{"compound": "ordered ZnSe0.8Te0.2", "space_group": "R3m", "method": "Stillinger-Weber (force field)", "remark": "without LO-TO splitting", "highest zone-center phonon frequency [cm-1]": 329}
{"compound": "Ru2GeO", "space_group": "R3m", "method": "DFT-r2SCAN", "remark": "without LO-TO splitting", "highest zone-center phonon frequency [cm-1]": 589}
{"compound": "MgSbO2F", "space_group": "P2_1/m", "system": "-1% uniaxial strain along [001]", "method": "r2SCAN+rVV10", "remark": "without LO-TO splitting", "highest zone-center phonon frequency [cm-1]": 693}
{"compound": "Sr2PtAl", "space_group": "R3m", "system": "-1% uniaxial strain along [11-20]", "method": "DFT-PBEsol", "remark": "without LO-TO splitting", "highest zone-center phonon frequency [cm-1]": 307}
{"compound": "kawazulite (Te2Bi2Se)", "method": "rev-vdW-DF2", "remark": "without LO-TO splitting", "highest zone-center phonon frequency [cm-1]": 146, "measured": "highest zone-centre phonon 154.6 cm⁻¹ (ordered tetradymite, quintuple layers Te-Bi-Se-Bi-Te, single crystal, 10 K, Raman scattering)"}
{"compound": "Ga2CuAu4Y", "space_group": "P4/mmm", "method": "PET-OMAD-S (machine-learned potential)", "remark": "without LO-TO splitting", "highest zone-center phonon frequency [cm-1]": 172}
{"compound": "ordered Si0.3Ge0.7", "space_group": "R3m", "system": "-1% biaxial strain in the (0001) plane", "method": "DFT-PBEsol", "remark": "without LO-TO splitting", "highest zone-center phonon frequency [cm-1]": 479}
{"compound": "MgCu2In2S5", "space_group": "Cm", "method": "DFT-r2SCAN", "remark": "without LO-TO splitting", "highest zone-center phonon frequency [cm-1]": 382}
{"compound": "InHfSe2", "space_group": "R-3m", "method": "DFT-PBEsol", "remark": "without LO-TO splitting", "highest zone-center phonon frequency [cm-1]": 236}
{"compound": "tetragonal SrHfO3", "space_group": "I4/mcm", "system": "+1.5% biaxial strain in the (100) plane", "method": "DFT-PBEsol", "remark": "without LO-TO splitting", "highest zone-center phonon frequency [cm-1]": 793}
{"compound": "hexagonal PdTe", "method": "HSE12", "remark": "without LO-TO splitting", "highest zone-center phonon frequency [cm-1]": 183}
{"compound": "RbKLiTiOF5", "space_group": "Imm2", "method": "DFT-HSE06", "remark": "without LO-TO splitting", "highest zone-center phonon frequency [cm-1]": 913}